| compound | symmetry | case | method | remark | result | measured |
|---|---|---|---|---|---|---|
| zincblende BP | - | +1.5% (001) biaxial strain | PBEsol | without LO-TO splitting | maximum zone-center phonon frequency (no LO-TO splitting) 793 cm⁻¹ | unstrained BP (zinc blende, F-43m): highest zone-centre phonon = 794 cm⁻¹ (300 K, Raman scattering) |
| Fe3GaBi | R-3m | +1.6% biaxial strain in the (0001) plane | PBEsol | - | magnetic moment per atom 1.29 Bohr magnetons per atom | - |
| ErNi4P4 | I4/m | - | PBE | - | formation energy per atom -0.56 eV per atom | - |
| Li3In | I4/mmm | - | PBEsol | without LO-TO splitting | maximum zone-center phonon frequency (no LO-TO splitting) 367 cm⁻¹ | - |
| K2NiF4-type Sr<sub>2</sub>SnO<sub>4</sub> | I4/mmm | +2% (001) biaxial strain | CHGNet 0.3.0 (machine-learned potential) | - | energy difference ΔE with respect to the unstrained lattice 5.854 meV/atom; average in-plane stress (tensile positive) 2.840 GPa | - |
| Hf<sub>2</sub>VSe<sub>6</sub> | - | 2D sheet, in-plane ε<sub>xx</sub> = ε<sub>yy</sub> = +1% | PW91 | - | electronic DOS in a window of about ±0.2 eV centered on the Fermi energy 0.547 states/eV per atom; spin polarization P close to the Fermi level 84.41 %; maximum site-projected spin moment 1.224 μB | - |
| Sr<sub>2</sub>TiGeO<sub>6</sub> | Fm-3m | - | PBE | doubtful | effective mass of electrons 1.67 m_e | - |
| Ge<sub>2</sub>Y<sub>2</sub>Te<sub>5</sub> | P-3m1 | - | HSEsol | - | calculated band gap 1.29 eV | - |
| Ti<sub>3</sub>VO<sub>8</sub> | Immm | -0.5% [010] uniaxial strain | CHGNet 0.3.0 (machine-learned potential) | - | volume per atom 10.6 Å3/atom | - |
| Nb<sub>2</sub>CN | P3m1 | +3% (0001) biaxial strain, out-of-plane dimension fixed | PET-OMAD-S (machine-learned potential) | doubtful: it relaxed to a cell whose proportions differ from the given one's by over 8% | average in-plane stress (tensile positive) 11.65 GPa | - |
| monoclinic Mo3ReS6Se2 | Cm | +3% shear strain between [100] and [010] | r2SCAN+D3(BJ) | - | calculated band gap 0.00 eV | - |
| NaCuI2 | P4/mmm | - | LDA | - | lowest ω<sub>opt</sub>(Γ) (< 0 if imaginary) -56.02 cm⁻¹ | - |
| stishovite (SiO2) | P42/mnm | - | HSE06@PBE | - | calculated band gap 7.52 eV | optical gap = 8.75 eV (single crystal, 290 K, optical absorption threshold) |
| hexagonal diamond Si | - | - | PET-OMAD-S (machine-learned potential) | - | volume per atom 20.0 Å3/atom | Si (Fd-3m): volume = 20.02 Å³/atom (300 K, diffraction) |
| MgCd2Zn2Te5 | Imm2 | +1% biaxial strain in the (001) plane | PET-OMAD-S (machine-learned potential) | - | energy difference ΔE with respect to the unstrained lattice 0.865 meV/atom; average in-plane stress (tensile positive) 0.439 GPa | - |
| ordered Mg<sub>0.75</sub>Zn<sub>0.25</sub>Se | C2/m | - | PBEsol | without LO-TO splitting | maximum zone-center phonon frequency (no LO-TO splitting) 303 cm⁻¹ | - |
| Si<sub>3</sub>C<sub>5</sub> | - | 2D sheet, in-plane ε<sub>xx</sub> = ε<sub>yy</sub> = -0.8% | HSE06@PBE | - | calculated band gap 1.52 eV | - |
| BaCaHf2O6 | Pm | - | PBEsol | doubtful | hole effective mass (harmonic mean over directions) 1.681 m_e | - |
| ordered Sn<sub>0.25</sub>Si<sub>0.25</sub>Ge<sub>0.5</sub> | P-4m2 | +1.2% [001] uniaxial strain | PBEsol | without LO-TO splitting | maximum zone-center phonon frequency (no LO-TO splitting) 352 cm⁻¹ | - |
| TbMn<sub>6</sub>P<sub>4</sub> | P-6m2 | - | PBE | - | formation energy per atom -0.70 eV per atom | - |
| AgPAsI | Pmm2 | - | PET-OMAD-S (machine-learned potential) | doubtful: it relaxed to a cell whose proportions differ from the given one's by over 8% | formation energy per atom 0.26 eV per atom | - |
| AuCrTe<sub>2</sub> | P-3m1 | - | LDA (VWN) | - | magnetic moment per atom 0.00 Bohr magnetons per atom | - |
| Re<sub>3</sub>C | Cmcm | lattice fixed to that of Re<sub>3</sub>B | r²SCAN | - | electronic DOS in a window of about ±0.2 eV centered on the Fermi energy 0.407 states/eV per atom | - |
| ordered Mg<sub>0.375</sub>Zn<sub>0.625</sub>O | Imm2 | +1.5% (010) biaxial strain, out-of-plane dimension fixed | PBE | - | effective mass of electrons 0.24 m_e | - |